Calculated properties

* Li2TeO3 [C2/c]: DFT-HSE06 calculated direct gap Eg^dir 4.92 eV, calculated Eg (with SOC) 4.75 eV, calculated minimum direct band gap with spin-orbit coupling 4.92 eV
* orthorhombic Y₃InSe₆ [Cmc2₁, no. 36]: r2SCAN+rVV10 calculated direct gap Eg^dir 2.01 eV
* perovskite Mn₂CrSbO₆: DFT-HSE06 calculated direct gap Eg^dir 3.65 eV, calculated Eg (with SOC) 3.54 eV
* monoclinic PuSnBr₅ [P2₁/m, no. 11]: DFT-HSE06 calculated direct gap Eg^dir 2.82 eV
* cubic Rb₂MnBr₆ [Fm-3m, no. 225]: DFT-HSE06 calculated direct gap Eg^dir 1.14 eV
* orthorhombic BiNbO₄ (bismuth orthoniobate) [Cmc2₁, no. 36]: GW (G₀W₀@r2SCAN) calculated direct gap Eg^dir 4.17 eV, quasiparticle weight at the valence band maximum 0.74, CBM quasiparticle weight Z 0.78, calculated Eg (with SOC) 3.58 eV, calculated minimum direct band gap with spin-orbit coupling 4.16 eV; vs measured: BiNbO4 (P-1): band gap 3.36 eV (powder, diffuse reflectance); BiNbO4 (phase not stated): band gap 3.5 eV
* monoclinic PbSeO₃ (lead(II) selenite) [P2₁/m, no. 11]: DFT-HSE06 calculated direct gap Eg^dir 4.12 eV, calculated Eg (with SOC) 3.83 eV, calculated minimum direct band gap with spin-orbit coupling 3.83 eV; vs measured: band gap 3.17 eV
* cubic Rb₂NaRhF₆ [Fm-3m, no. 225]: DFT-HSE06 calculated direct gap Eg^dir 4.49 eV, calculated Eg (with SOC) 4.39 eV
* orthorhombic CuMgRhO₄ [Imma, no. 74]: DFT-HSE06 calculated direct gap Eg^dir 0.22 eV
* monoclinic C₄H₈BNaO₄ [C2/c, no. 15]: DFT-HSE06 calculated direct gap Eg^dir 6.17 eV, calculated Eg (with SOC) 6.17 eV
* monoclinic Zn₂PuBr₈ [C2/m, no. 12]: DFT-HSE06 calculated direct gap Eg^dir 1.08 eV
* CsLiZrCl6 [P-31c]: DFT-HSE06 calculated direct gap Eg^dir 5.12 eV, calculated Eg (with SOC) 5.11 eV